| Crystal | Space group | Case | Method | Remark | Volume per atom [Å^3/atom] | lab value |
|---|---|---|---|---|---|---|
| YInCO | R-3m, #166 | - | r2SCAN | - | 15.7 | - |
| LiScIrSb | F-43m | - | WC | - | 16.3 | - |
| TaAl2Cu | P4/mmm, #123 | - | SevenNet-l3i5 (machine-learned potential) | - | 14.8 | - |
| RuCuAl4 | P4/mcc | - | PET-MAD-S 1.6 (machine-learned potential) | doubtful | 16.4 | - |
| Mo2CuAl5 | P4/mmm, #123 | - | LDA | - | 14.1 | - |
| Sc3Ir2Zn | P4/mmm, #123 | - | LAK | - | 17.8 | - |
| Ti2InN | R3m, #160 | - | rSCAN | - | 14.3 | - |
| NiAsTe | P3m1, #156 | - | BEEF-vdW | - | 21.2 | - |
| YAlSe3 | R3m, #160 | - | r2SCAN+rVV10 | - | 24.7 | - |
| CaMg2Sb2 | P-3m1 | +1.5% uniaxial strain along [11-20] | r2SCAN | - | 28.7 | unstrained CaMg2Sb2 (P-3m1): volume 28.51 Å³/atom (diffraction) |
| InGa2B2Sb5 | R3m, #160 | - | PET-MAD-S 1.6 (machine-learned potential) | - | 25.3 | - |
| Li2MgSnSe3S | P1, #1 | - | B3LYP | - | 25.8 | - |
| hexagonal LiO | P63/mmc | -0.5% uniaxial strain along [11-20] | WC | - | 8.1 | unstrained LiO (P63/mmc): volume 8.47 Å³/atom (diffraction) |
| Nb2S5 | C2/c, #15 | - | r2SCAN | - | 20.6 | - |
| BaCuAs2 | Cmcm, #63 | - | PBEsol | - | 21.9 | - |
| Hf3Rh2Cu | P4/mmm, #123 | - | PBEsol | - | 16.7 | - |